compound, symmetry, case, method, atomic volume [Å^3/atom], measured
Hf2Ta3Si4, P21/c, -, PET-OMat-S (machine-learned potential), 16.5, -
AgBGe4N4, P-43m, -, HSE06, 31.0, -
cesium hexafluoroscandate, Fm-3m, -, WC, 21.7, -
LaRhPdSbAs, P4/nmm, -, PET-OMat-S (machine-learned potential), 21.0, -
Ti4C3O, Cmmm, -, HSE06, 9.9, -
KLaHf2O6, Amm2, -, MACE-MPA-0 (machine-learned potential), 14.1, -
CdSb2, Pa-3, -, LDA, 27.5, -
SrCaRuH6, F-43m, -, SCAN, 11.2, -
Cu2ZnGeTe4, I-42m, -, PBEsol, 26.6, -
Hf2V3N5, P-6m2, -, r2SCAN, 9.9, -
InGa3Al3As7, R3m, -, GFN1-xTB (tight binding), 23.2, -
Ba2CaSeO6, Fm-3m, -, HSE06, 13.7, -
Hf3Ti3Ge2Si, P-62m, -, PBEsol, 17.1, -
MgGeAl2In2Te8, Cm, -, PBEsol, 30.3, -
MgZrSi2O7, C2, -, HSE06, 11.5, -
Ca2BiSbO6, R-3, -, PBEsol+D3, 14.2, -
Ba2ZnSeO6, Fm-3m, -, PBEsol+D3(BJ), 12.3, -
PZO, Amm2, under uniaxial strain of -0.75% in the [001] direction, r2SCAN, 14.6, unstrained PbZrO3 (Amm2): volume = 14.36 Å³/atom (diffraction)
ScInSi2, P-3m1, -, N12, 18.5, -
Pb7SnSe8, Fm-3m, (001)-plane biaxial strain: +1%, PET-MAD-S 1.6 (machine-learned potential), 29.8, -
CoIn3, P42/mnm, -1.6% biaxial strain in the (100) plane, PBEsol, 19.6, unstrained CoIn3 (P42/mnm): volume = 20.70 Å³/atom (diffraction)
wurtzite-stannite CZGSe, -, (100)-plane biaxial strain: +1.6%, r2SCAN, 22.2, unstrained Cu2ZnGeSe4 (I-42m): volume = 21.73 Å³/atom (diffraction)
Na2LiNiH6, Fm-3m, -, MACE-MPA-0 (machine-learned potential), 9.2, -
ZnGaAlSe2TeS, P1, -, PBEsol, 24.4, -